TiGe (F-43m) / HSE06 hybrid DFT / calculated electronic band gap: 0.64 eV
h-BN (P63/mmc), +3% uniaxial strain along [0001], other dimensions held / optB88-vdW / calculated electronic band gap: 3.52 eV [experiment: unstrained BN (hexagonal, P63/mmc): band gap = 5.8 eV (direct)]
NaLiTaVO6 (R3), +2.4% biaxial strain in the (11-20) plane / DFT-LDA / calculated electronic band gap: 2.10 eV
AlCu2InO4 (P-3m1), -0.8% biaxial strain in the (0001) plane / HSE06 hybrid DFT / calculated electronic band gap: 2.13 eV
stannite Cu2CdGeSe4, -1.2% biaxial strain in the (001) plane / DFT (PBEsol) / calculated electronic band gap: 0.00 eV [experiment: unstrained Cu2CdGeSe4 (tetragonal stannite, I-42m): band gap = 1.2 eV (single crystal, 300 K, optical absorption)]
W2Ta2S3Se5 (P3m1) / optB88-vdW / calculated electronic band gap: 0.00 eV
Bi (Fmmm) / DFT-LDA / calculated electronic band gap: 0.00 eV [experiment: Bi (phase not stated): band gap = 0.8 eV (monolayer, planar honeycomb bonded to SiC(0001), topologically nontrivial gap)]
YIn5N6 (P2/m), on the lattice of YSc5N6 / HSE06 hybrid DFT / calculated electronic band gap: 1.75 eV
B2NAs (Amm2) / HSE06@PBE / calculated electronic band gap: 1.14 eV
Ba2ZrTiO6 (Fm-3m) / HSE06 hybrid DFT / calculated electronic band gap: 3.76 eV [experiment: Ba2ZrTiO6 (alloy, Pm-3m): band gap = 3.3 eV (diffuse reflectance)]
Si3Se2O4 (C2) / HSE06@PBE / calculated electronic band gap: 3.63 eV
BiSbSeTe2 (P2_1/m), +0.8% biaxial strain in the (010) plane / HSE06+D3(BJ) / calculated electronic band gap: 0.41 eV
Cd4SSeTe2 (Pmm2) / HSE03 / calculated electronic band gap: 0.00 eV
K2Al2SSe3 (P3m1) / HSE06 hybrid DFT / calculated electronic band gap: 0.66 eV
GaAl2P3 (P3m1) / GW (G0W0 from PBE) / calculated electronic band gap: 2.19 eV
SnTiS2Se2 (P3m1) / DFT-LDA / calculated electronic band gap: 0.00 eV
ZrTiMo2Si4 (Pmm2), -1% uniaxial strain along [001] / DFT-LDA / calculated electronic band gap: 0.00 eV
Y2Sc3N5 (C2/m), +1% biaxial strain in the (100) plane / r2SCAN meta-GGA / calculated electronic band gap: 0.46 eV
rhombohedral BiAlO3, -3% biaxial strain in the (0001) plane / HSE06@PBE / calculated electronic band gap: 3.98 eV
TiSn2S3Se3 (P3m1) / r²SCAN+D3(BJ)-ATM / calculated electronic band gap: 0.51 eV
LaLuAl2O6 (Imm2) / DFT (PBE) / calculated electronic band gap: 4.50 eV
BaSrHfTiO6 (F-43m) / SCAN / calculated electronic band gap: 2.93 eV
Hg6S2SeTe3 (Cm) / TASK / calculated electronic band gap: 0.00 eV
Mn3Ni2AgP3 (Amm2), +1.6% biaxial strain in the (001) plane, other dimensions held / RPBE / calculated electronic band gap: 0.00 eV